Calculated properties

When Cu2CdGeSe4 (I-42m) is measured, the band gap is 1.2 eV (tetragonal stannite, single crystal, 300 K, optical absorption) and the band gap is 1.29 eV (α, stannite type). Within GW (G₀W₀@HSE06), tetragonal Cu2CdGeSe4 is found to have a theoretical direct band gap of 1.12 eV, a theoretical band gap including spin-orbit coupling of 1.07 eV and a theoretical direct band gap with SOC of 1.07 eV.
Within r2SCAN+rVV10 with dielectric-dependent hybrid r2SCAN band edges, cubic AlP(111)A on top of cubic GaAs(111)B, fit 3 (remark: not checked against measurements) is found to have a conduction band offset (AlP relative to GaAs) of -0.10 eV.
Within r2SCAN with HSE06 band edges, a Ti-on-Sn antisite in Ba2TiSnO6 in Fm-3m (remark: further charges may be stable) is found to have a (0/+2) transition level above the valence band of 0.71 eV.
Ba2CoSbO6 in C2/m was studied in r2SCAN+U shifted to the HSE06 gap, where its refractive index n (λ → ∞) equals 2.07, its high-frequency dielectric constant equals 4.29, its refractive index at a wavelength of 589 nm equals 2.16, its Δn (long-wavelength limit) equals 0.138, its double refraction for 589 nm light equals 0.198 and its absorption threshold for vertical transitions at α = 1 μm⁻¹ equals 2.75 eV.
Within r²SCAN, a neutral Si-site vacancy in BaSnSi3O9 in P-6c2 (Si-rich growth conditions) is found to have a formation energy of the unrelaxed defect of 16.15 eV and a net moment change of 2 Bohr magnetons.
Sb(0001) on top of Al2O3(11−20) (corundum type) was studied in r2SCAN+rVV10 (remark: this method failed a lab check: a work of adhesion's change between two substrates), where its equilibrium contact angle equals 93 deg.
Within r²SCAN, Sc6AuAl5 in Cmmm is found to have a V_zz(Au) of -2.05 ×10²¹ V/m², an EFG asymmetry (Au) of 0.44, an Au quadrupolar coupling magnitude of 27.1 MHz and a highest nuclear quadrupole resonance frequency of gold of 14.0 MHz.
Hf2FePt in P4/mmm was studied in r²SCAN, where its V_zz(Hf) equals 3.22 ×10²¹ V/m², its Hf quadrupolar coupling magnitude equals 263 MHz and its highest nuclear quadrupole resonance frequency of hafnium equals 56.3 MHz.